1. In2GaAlO6 [P-6m2, No. 187], -1.5% equibiaxial strain in (0001): DFT-PBEsol calculated band gap 1.97 eV
2. ordered Sn0.125Ge0.625Si0.25 [P3m1, No. 156], -1% axial strain in the [0001] direction: RPBE calculated band gap 0.00 eV
3. H4SnN2F2 [C2/m, No. 12], under +0.75% shear between [001] and [010]: HSE06@PBE calculated band gap 4.58 eV
4. cinnabar-type mercury selenide: DFT-HSE06 calculated band gap 1.15 eV; vs measured: HgSe (F-43m): band gap 0.0 eV (zero-gap material)
5. W2SSe3 [P3m1], -1% uniaxial strain along [1-100]: HSE06@PBE calculated band gap 1.23 eV
6. lithium zinc nitride (LiZnN) [F-43m, No. 216], +1.6% (110) biaxial strain, out-of-plane dimension fixed: HSE06@PBE calculated band gap 1.70 eV; vs measured: unstrained LiZnN (F-43m): band gap 1.98 eV (photoacoustic spectroscopy)
7. YGe2InTe5 [P3m1]: rev-vdW-DF2 calculated band gap 0.18 eV
8. In2Ga2AlP5 [C222, No. 21]: DFT-r2SCAN calculated band gap 1.74 eV
9. SrPbSn2O6 [P4/mmm, No. 123], at the lattice parameters of SrPbRu2O6: DFT-PBE calculated band gap 2.38 eV
10. CsAgMgSe2 [P-4m2], on the lattice of CsKMgSe2: HSE06@PBE calculated band gap 1.22 eV
11. Si2GeO6 [C2, No. 5], +0.75% equibiaxial strain in (001): DFT-PBEsol calculated band gap 4.49 eV
12. GeSc4Te7 [P-3m1, No. 164]: WC calculated band gap 0.35 eV
13. Ga7P4As3 [R3, No. 146], +1% equibiaxial strain in (0001): revPBE calculated band gap 1.17 eV
14. ordered CdS0.5Se0.5 [R3m, No. 160]: r²SCAN+D4 calculated band gap 1.18 eV
15. BaPbZr2O6 [P4/mmm, No. 123]: DFT-HSE06 calculated band gap 4.65 eV
16. Sc3InGa2N6 [P3m1, No. 156], -3.6% equibiaxial strain in (0001): r²SCANh calculated band gap 1.81 eV
17. TaW [Cmmm, No. 65], -1.5% axial strain in the [010] direction: PBEsol+SOC calculated band gap 0.00 eV
18. PbZrO3 [Amm2], +2.4% biaxial strain in the (001) plane, other dimensions held: HSEsol calculated band gap 3.61 eV
19. ScSbSeTe2, atomically thin sheet, -1.2% in-plane biaxial strain: revPBE calculated band gap 0.94 eV
20. TaW2SnS8 [Pmm2, No. 25]: r²SCAN+rVV10 calculated band gap 0.00 eV
21. CdSn3O4, atomically thin sheet, uniaxially strained in-plane by +1%, normal to a shortest lattice vector: HSE06@PBE calculated band gap 2.64 eV
22. InGaAl4Sb6 [P3m1], -0.8% biaxial strain in the (0001) plane: r²SCAN+D3(BJ) calculated band gap 0.55 eV
23. orthorhombic lanthanum titanium trioxide [Pnma, No. 62], +1.5% equibiaxial strain in (001): WC calculated band gap 0.00 eV; vs measured: unstrained LaTiO3 (orthorhombic perovskite, Pbnm, Pnma): band gap 0.2 eV
24. InScSe3 [P63/mmc, No. 194]: mBJ calculated band gap 0.85 eV